Simulation summary

post-perovskite IrCaO3, at 8 gigapascals
functional: DFT (PBE)
theoretical E_g: 0.00 eV
lab value: IrCaO3 (post-perovskite, Cmcm) at ambient pressure: band gap 0.34 eV (resistivity)

Rb2PbZnBr6 (P4/mmm), at 1.5 GPa
functional: hybrid DFT (HSE06)
theoretical E_g: 1.37 eV

PbSnC2 (lead tin carbide) (P-4m2, no. 115)
functional: DFT-LDA
remark: doubtful: so small a gap may close between the k-points
theoretical E_g: 0.06 eV

MoSSe (P-6m2, no. 187), (0001) biaxial strain, ε = +3%
functional: HSE06@PBE
theoretical E_g: 0.64 eV
lab value: MoSSe (Janus 1H monolayer, P3m1): optical gap 1.75 eV (monolayer, 77 K, photoluminescence)

Bi2RuTiO6 (R3)
functional: DFT (PBEsol)
theoretical E_g: 0.31 eV

Pt4GeSi3 (R3), on the lattice of Co4GeSi3
functional: DFT (PBE)
theoretical E_g: 0.00 eV

SnSiO4 (Cmmm, no. 65), (001) biaxial strain, ε = +0.8%
functional: GW (G0W0@PBE)
theoretical E_g: 4.04 eV

layered hexagonal AlN (P63/mmc)
functional: DFT (PBE)
theoretical E_g: 3.27 eV
lab value: AlN (hexagonal): band gap 6.2 eV (300 K, direct)

hexagonal Li3P, (0001) biaxial strain, ε = +1%
functional: HSE03
theoretical E_g: 1.21 eV

YGaN2 (yttrium gallium nitride) (P-4m2, no. 115), +0.75% strain applied along the [001] axis
functional: HSE06@PBE
theoretical E_g: 1.51 eV

W3MoO12 (tungsten molybdenum oxide) (P4, no. 75)
functional: PBE+U
theoretical E_g: 0.70 eV

Os4GeSi3 (R3), +3% biaxial strain in the (11-20) plane
functional: mBJ
theoretical E_g: 0.33 eV